| Formula | Symmetry | Functional | Remark | Result | experiment |
|---|---|---|---|---|---|
| spinel ferrous chromite | - | r²SCAN+U | - | net magnetization 0.3 Bohr magnetons per atom | saturation moment per atom = 0.12 μB (spinel) |
| trinickel diborate kotoite | - | r²SCAN+U | - | unit-cell parameter a 4.467 Å; unit-cell parameter b 5.408 Å; lattice constant c 8.312 Å | a = 4.459, b = 5.396, c = 8.297 Å (diffraction, on the paper's own axes) |
| cubic elpasolite MnKCs$_{2}$F$_{6}$ | - | B3LYP | in the listed cell's axes, as a mean over any domains of the calculated I4/mmm structure | elastic modulus C$_{11}$ 59.2 GPa; elastic modulus C$_{12}$ 19.2 GPa; elastic modulus C$_{13}$ 19.2 GPa; elastic modulus C$_{33}$ 59.2 GPa; elastic modulus C$_{44}$ 14.4 GPa; elastic modulus C$_{66}$ 14.4 GPa | - |
| D022 Pd$_{3}$Ta | I4/mmm, #139 | HSE06 hybrid DFT | - | cell volume per atom 15 Å3/atom | volume = 15.01 Å³/atom (diffraction) |